First-principles data

Compound, Symmetry, Case, Method, Remark, Result, observed
Na₂TeO₃ (001) surface, "P2₁/c, no. 14", -, r2SCAN, -, surface formation energy 0.30 J/m^2, -
CuCr2S3Br, R-3m, -, r2SCAN+rVV10, -, bulk modulus B 84 GPa, -
Fe₂NiSiO₆, "C2/m, no. 12", -, HSE06, -, volume 10.1 Å³/atom, -
Al₃InN₄, "P2₁, no. 4", -, r2SCAN, -, net magnetic moment μ 0.00 Bohr magnetons per atom, -
CrTmGe, "P6̄, no. 174", -, r2SCAN, 4f moments left out; the magnetic order is undecided, net magnetic moment μ 0.00 Bohr magnetons per atom, -
ScSbF₆, "P2₁, no. 4", -, r2SCAN+rVV10, -, density 3.87 g/cm3; cohesive energy (E_coh) 4.92 eV/atom, -
GaTlSe₂, "I4̄m2, no. 119", -, HSE06, -, calculated band gap 1.37 eV, GaTlSe2 (C2/c): band gap = 1.93 eV (indirect)
CdAs₂, "I4₁22, no. 98", -, r2SCAN+rVV10, -, formation enthalpy -0.13 eV/atom, "formation enthalpy = -17.6 kJ/mol, or -0.0608 eV/atom (298.15 K)"
ScTi4Co3Pd12, R3m, -, PBEsol, -, formation enthalpy -0.59 eV/atom, -
Sn₃Sc₅, "P6₃/mcm, no. 193", -, r2SCAN, -, formation enthalpy -0.75 eV/atom, -
NiN2O2F4, Pnnm, -, r2SCAN+rVV10, -, rigidity modulus 18 GPa; Young's modulus E 47 GPa, -
Mo₅O₁₄Cl₂, "Cm, no. 8", -, HSE06+D3, near a switch in D3, K_HSE06 42 GPa; HSE06 shear modulus G 32 GPa; HSE06 Young's modulus 77 GPa, -
InCoLaO₅, "C2/c, no. 15", -, r2SCAN+U, -, calculated smallest valence-to-conduction band separation at the same k-point 1.73 eV, -
Y2Ge, I212121, -, r2SCAN, -, formation enthalpy -0.79 eV/atom, -
CoFe₃Y₄B₄, "P4̄2m, no. 111", -, r2SCAN, the magnetic order is undecided, maximum magnetic moment on an individual atom 1.86 μB; saturation magnetization 0.31 T; Fermi-level spin polarization magnitude 29 %; energy of the lowest non-ferromagnetic order relative to the ferromagnetic state 0.0 meV per magnetic atom, -
Sn₂SbO₆, "P1̄, no. 2", -, r2SCAN+rVV10, -, density 6.85 g/cm3; decomposition energy (negative if stable) 13 meV/atom; cohesive energy (E_coh) 4.79 eV/atom, -
Al₂RhMn, "P4/mmm, no. 123", -, r2SCAN, -, maximum magnetic moment on an individual atom 2.89 μB; saturation magnetization 0.56 T; Fermi-level spin polarization magnitude 14 %; energy of the lowest non-ferromagnetic order relative to the ferromagnetic state 25 meV per magnetic atom, -
Mg₂LaH₇, "P4₁2₁2, no. 92", -, r2SCANh, -, net magnetic moment μ 0.00 Bohr magnetons per atom, -
InAuBaO₄, "C2/m, no. 12", -, r2SCAN, -, density 6.84 g/cm3; decomposition energy (negative if stable) 97 meV/atom; cohesive energy (E_coh) 4.34 eV/atom, -
PdCo₂Sb₂, "Immm, no. 71", -, r2SCAN, -, density 8.15 g/cm3; decomposition energy (negative if stable) 311 meV/atom; cohesive energy (E_coh) 3.63 eV/atom; DOS at the Fermi level 0.75 per eV per atom, -
Sn2Ge2Sb5, P-3m1, -, r2SCAN+rVV10, -, net magnetic moment μ 0.00 Bohr magnetons per atom, -
TcZn₂O₄, "C222₁, no. 20", -, r2SCAN, -, rigidity modulus 59 GPa; Young's modulus E 158 GPa, -
LiK₃Ge₂Si₂, "Pnma, no. 62", -, r2SCAN, -, density 2.34 g/cm3; decomposition energy (negative if stable) 14 meV/atom; cohesive energy (E_coh) 2.89 eV/atom, -
Al₅Sb₄P, "Pna2₁, no. 33", -, r2SCAN+rVV10, -, net magnetic moment μ 0.00 Bohr magnetons per atom, -
Ga₇Ni₁₂GeAs₄ (011̄) surface, "P1, no. 1", spin-unpolarized, r2SCAN, -, surface formation energy 1.44 J/m^2, -
BiCrMg₂, "P3̄m1, no. 164", -, r2SCAN+rVV10, -, formation enthalpy -0.11 eV/atom, -
CaBaCl₄F₁₆, "P422, no. 89", -, r2SCAN+rVV10, -, formation enthalpy -1.66 eV/atom, -
Ru₂CoS₆, "P2₁/c, no. 14", -, r2SCAN+rVV10, -, volume 14.5 Å³/atom, -
ZnInPTe, Pmn21, -, r2SCAN+rVV10, -, calculated band gap 1.26 eV, -
MoV₂O₇, "P1̄, no. 2", -, HSE06+D3, -, formation enthalpy -2.23 eV/atom, -
Co₃Mn, "P6₃/mmc, no. 194", -, PBEsol, -, net magnetic moment μ 0.03 Bohr magnetons per atom, "Co0.75Mn0.25 (alloy, Fm-3m): saturation moment per atom = 0.5 μB (magnetisation)"
BiW, "Cmce, no. 64", -, r2SCAN+rVV10, -, net magnetic moment μ 0.00 Bohr magnetons per atom, -